Simulation summary

formula & symmetry & case & functional & result & expt. \\
\hline
AlBPSb & P3m1 & - & rSCAN & hole effective mass (harmonic mean over directions) 0.270 m₀ & - \\
C15 W$_2$Zr & - & -1% (110) biaxial strain & DFT-PBEsol & ρ(300 K) 11 μΩ cm & - \\
CaZn2P2 & P-3m1 & at 20 GPa & DFT-PBEsol & atomic volume 15 Å³/atom & CaZn2P2 (P-3m1) at ambient pressure: volume 19.31 Å³/atom (diffraction) \\
Al$_3$Mo$_2$ & I4/mmm & - & PET-OMAD-S (machine-learned potential) & atomic volume 15 Å³/atom & - \\